First-principles data

crystal  symmetry  system  theory  remark  result  lab value
monoclinic Mg₆Te₅Se  C2/m  -  DFT-LDA  -  calculated smallest direct gap 0.200 eV  -
tetragonal YAu₂GaAl  P4/nmm  ε_biax = -1.6% in the (001) plane  r²SCAN  -  cell parameter a 4.209 Å; c lattice constant 10.88 Å; ρ_calc 9.980 g cm⁻³; average nearest-neighbor distance 2.660 Å; shortest Y nearest-neighbour distance 3.195 Å; longest Y bond length in the first coordination shell 3.482 Å  -
trigonal CdCu₇O₈  P3m1  ε_biax = -0.5% in the (0001) plane  r²SCAN  -  out-of-plane strain normal to (0001) 0.512 %  -
orthorhombic Mg₂Hf₂SbAs  Cmcm  ε_biax = -1% in the (001) plane  GGA-PBEsol  -  mean atomic volume 21 Å³ per atom  -
hexagonal W₂MoS₄Se₂  P-6m2  -  r²SCAN+rVV10  -  mean atomic volume 20 Å³ per atom  -
Pd5PbSb  P4/mmm  -  r²SCAN  doubtful  real part of the complex refractive index at 589 nm 2.346  -
tetragonal Sc₂MnAgC  P4/mmm  -  GGA-PBEsol  -  D(E) averaged from about 0.4 eV below to about 0.4 eV above EF 0.731 states/eV per atom; maximum spin magnetic moment on a single atom 2.217 μB  -
monoclinic Mn₃IrRhTe₈  Cm  pressure: 4 GPa  r²SCAN  doubtful: it relaxed to a cell whose proportions differ from the given one's by over 8%  D(E) averaged from about 0.4 eV below to about 0.4 eV above EF 0.381 states/eV per atom; spin polarisation of the electronic states near the Fermi level 42.58 %; maximum spin magnetic moment on a single atom 4.314 μB  -
trigonal MnSe₂ (manganese diselenide)  P-3m1  -  RPA@PBEsol  doubtful: it includes the strain energy of another functional's geometry  E_form -0.6 eV atom⁻¹  MnSe2 (Pa-3): formation enthalpy -180.5 kJ/mol (298 K)
triclinic C₄H₁₂P₁₀S₈  P-1  -  HSEsol  -  calculated band gap Eg 0.9 eV  -
cubic TaCoSi  F-43m  -  DFT-LDA  -  absorption edge at α = 10 μm⁻¹ 1.778 eV; spectral reflectance at 589 nm 50.77 %; real part of the complex refractive index at 589 nm 5.753; extinction coefficient k at 589 nm 1.070; real part of the complex refractive index at 193 nm 1.864; extinction coefficient k at 193 nm 2.990  -
tetragonal Nb₄Sn₃  I4/mmm  -  r²SCAN  -  E_form -0.1 eV atom⁻¹  -
C2H12B2N2  P21/c  -  evGW0@r²SCAN  -  calculated smallest direct gap 9.622 eV  -
rhombohedral ordered Sn₀.₁₈₇₅Ge₀.₇₅Si₀.₀₆₂₅  R3m  ε_biax = +1.6% in the (0001) plane  GGA-PBEsol  doubtful  elastic strain energy 5.360 meV per atom  -
cubic TiFeRhGe  F-43m  -  WC  -  net spin moment 0.3 μ_B/atom  -
tetragonal Ti₄VN₄  I4/m  -  r²SCAN  -  E_form -1.7 eV atom⁻¹  -
tetragonal Gd₃HfO  P-4m2  -  HSE  -  D(E) averaged from about 0.4 eV below to about 0.4 eV above EF 0.600 states/eV per atom; maximum spin magnetic moment on a single atom 7.149 μB  -
trigonal ZrSnS₂Se₂  P-3m1  same cell size and shape as TiSnS₂Se₂  PBE0  -  calculated band gap Eg 1.6 eV  -
rhombohedral SrCa₃MgIn₃  R3m  R3m ordering, 50% unlike pairs  GGA-PBEsol  -  mean atomic volume 29 Å³ per atom  -
trigonal ordered HgS₀.₂₅Se₀.₇₅  P3m1  same cell size and shape as Cd₄SSe₃  GGA-PBEsol  -  average nearest-neighbor distance 2.594 Å; ⟨dNN⟩ (Hg site, 4-fold coordination) 2.611 Å  -
orthorhombic PbS (lead sulfide)  Cmcm  pressure: 6 GPa  rev-vdW-DF2  -  mean atomic volume 23 Å³ per atom  PbS (Fm-3m) at ambient pressure: volume 26.06 Å³/atom (250 K, diffraction)
orthorhombic Nb₂Pd₄InGa  Pmmm  shear strain of +2.25% between the [001] and [100] directions  GGA-PBEsol  -  D(E) averaged from about 0.2 eV below to about 0.2 eV above EF 0.639 states/eV per atom; elastic strain energy 2.353 meV per atom; shear stress τ 2.127 GPa  -
monoclinic Pb₂Cd₄Se₃Te₃  Cm  -  GLLB-SC  -  calculated band gap Eg 1.4 eV  -
Na2LiCoH6  Fm-3m  -  r²SCAN  -  me* 0.89 m_e  -
triclinic CaZrSiGeO₇  P1  ε_biax = -0.8% in the (001) plane  HSE06+BSE  -  exciton binding energy (lowest direct state) 1.017 eV; lowest optically allowed excitonic transition energy 5.521 eV; BSE refractive index at 589 nm 1.914  -
Ruddlesden–Popper Sr₃V₂O₇  I4/mmm  -  HSE  -  net spin moment 0.2 μ_B/atom  -
trigonal CoAu₅In₂Bi₂  P3m1  pressure: 1 GPa  r²SCAN  -  volume strain εV -1.194 %  -
monoclinic C₂H₈CdI₂N₄Se₂  P2₁/c  -  r²SCAN+D3(BJ)  -  hole effective mass (harmonic mean over directions) 2.568 m_e  -
orthorhombic PtCo₂PdNi₄  Pmmm  -  GGA-PBEsol  -  D(E) averaged from about 0.2 eV below to about 0.2 eV above EF 1.443 states/eV per atom; spin polarisation of the electronic states near the Fermi level -76.13 %; maximum spin magnetic moment on a single atom 1.776 μB; magnetocrystalline anisotropy per atom (positive favours an easy axis over an easy plane) 0.074 meV per atom; uniaxial magnetocrystalline anisotropy constant Ku (positive for easy axis) 1.020 MJ/m³; local orbital moment on the most magnetic species 0.105 μB  -
MnPtNiGa  F-43m  at 4 GPa  GGA-PBEsol  -  cell parameter a 5.911 Å; ρ_calc 12.17 g cm⁻³; average nearest-neighbor distance 2.560 Å; shortest Ni nearest-neighbour distance 2.560 Å; longest Ni bond length in the first coordination shell 2.560 Å; volume strain εV -1.992 %  -
rhombohedral ordered ZnSe₀.₅Te₀.₅  R3m  -  OFR2  -  mean atomic volume 25 Å³ per atom  -
orthorhombic RbGaTe₂  Ama2  -  PET-MAD-S 1.6 (machine-learned potential)  -  lowest zone-center optical phonon frequency (negative if imaginary) 19.28 1/cm  -